Computed values

According to r²SCAN+D4, RbH2PO4 (space group P21/m) has a volume of 13 Å³ per atom. When it is measured, the volume is 13.58 Å³/atom (diffraction).
According to DFT-PBEsol, NiSi (space group Pmmn) has a volume of 11 Å³ per atom. Experiment gives NiSi (Pnma) a volume of 12.10 Å³/atom (diffraction).
At the DFT-PBE level, TeO3 (space group Pnma) shows a volume of 12 Å³ per atom. Experiment gives TeO3 (R-3c) a volume of 11.27 Å³/atom (diffraction).
At the PET-OMat-S (machine-learned potential) level, PbGeCSi (space group R3m) shows a volume of 20 Å³ per atom.
At the DFT (r2SCAN) level, CsRb3Au4 (space group Im-3m) shows a volume of 36 Å³ per atom.
At the EAM (force field) level, Ti3Cu2Al (space group Pmmn) (remark: doubtful: it relaxed to a cell whose proportions differ from the given one's by over 8%) shows a volume of 16 Å³ per atom.
According to DFT-PBEsol, rock-salt SnSe (space group Fm-3m) has a volume of 26 Å³ per atom. In the lab, SnSe (Fm-3m) shows a volume of 27.27 Å³/atom (diffraction).
According to DFT-PBEsol, PbSiGe2 (space group R3m) has a volume of 26 Å³ per atom.
According to DFT-PBE, Li2AgNbS4 (space group P-42m) has a volume of 28 Å³ per atom.
At the DFT-PBEsol level, Si5C3 (space group P-43m) shows a volume of 13 Å³ per atom.
At the DFT-PBE level, α-Al2O3 shows a volume of 9 Å³ per atom. In experiments on Al2O3 (R-3c), the volume is 8.47 Å³/atom (diffraction).
According to PET-MAD-S 1.6 (machine-learned potential), Mg4CuAu3Sn4 (space group P-43m) has a volume of 22 Å³ per atom.
According to PBE+D3(BJ), HfPtSSe3 (space group Cm) has a volume of 22 Å³ per atom.
According to SevenNet-0+D3(BJ) (machine-learned potential), Sc3In2AlN6 (space group C2/m) has a volume of 11 Å³ per atom.
At the DFT-PBEsol level, HfTaN2 (space group P-6m2) shows a volume of 11 Å³ per atom.
According to PET-OMAD-S (machine-learned potential), GeZrO4 (space group Cmmm) has a volume of 11 Å³ per atom. Measurements on GeZrO4 (I41/a) find a volume of 10.41 Å³/atom (diffraction).
At the DFT-PBE level, ZnHgSSe (space group P3m1) shows a volume of 25 Å³ per atom.
According to MACE-MPA-0 (machine-learned potential), VW2 (space group Fmmm) has a volume of 15 Å³ per atom.
At the PET-OMAD-S (machine-learned potential) level, AlSb (space group F-43m) shows a volume of 29 Å³ per atom. When AlSb (F-43m) is measured, the volume is 28.86 Å³/atom (diffraction).
At the DFT-PBEsol level, Cu (space group Fm-3m) shows a volume of 11 Å³ per atom. Experimentally, it has a volume of 11.60 Å³/atom (diffraction).
According to rigid-ion Morse (force field), ZrTiO4 (space group I41/a) has a volume of 11 Å³ per atom.
According to MACE-MPA-0 (machine-learned potential), Hf5ScFeSb2 (space group Amm2) has a volume of 21 Å³ per atom.
At the PET-MAD-S 1.6 (machine-learned potential) level, hexagonal CdTe shows a volume of 35 Å³ per atom. In the lab, CdTe (F-43m) shows a volume of 34.01 Å³/atom (diffraction).
At the DFT-PBEsol level, CaPbB4C4 (space group I422) shows a volume of 12 Å³ per atom.
According to EAM (force field), A15 Mo3Pt has a volume of 16 Å³ per atom. When Mo3Pt (Pm-3n) is measured, the volume is 15.50 Å³/atom (diffraction).
According to PET-MAD-S 1.6 (machine-learned potential), Al2PAs (space group P3m1) has a volume of 22 Å³ per atom.
According to PBE+D3(BJ), HfTiS2Se2 (space group Pm) has a volume of 21 Å³ per atom.
According to DFT-PBE, Hg2ZnTe3 (space group Imm2) has a volume of 34 Å³ per atom.
At the MACE-MPA-0 (machine-learned potential) level, GaAlIn2O6 (space group Pm) shows a volume of 12 Å³ per atom.
According to DFT (r2SCAN), chalcopyrite AgInSe2 (space group I-42d) has a volume of 28 Å³ per atom. In the lab, it shows a volume of 27.27 Å³/atom (diffraction).
According to PBEsol+U, BaSrHf2O6 (space group Cmmm) has a volume of 14 Å³ per atom.
At the MACE-MPA-0 (machine-learned potential) level, Ti3Co3Si2Ge (space group P-6) shows a volume of 13 Å³ per atom.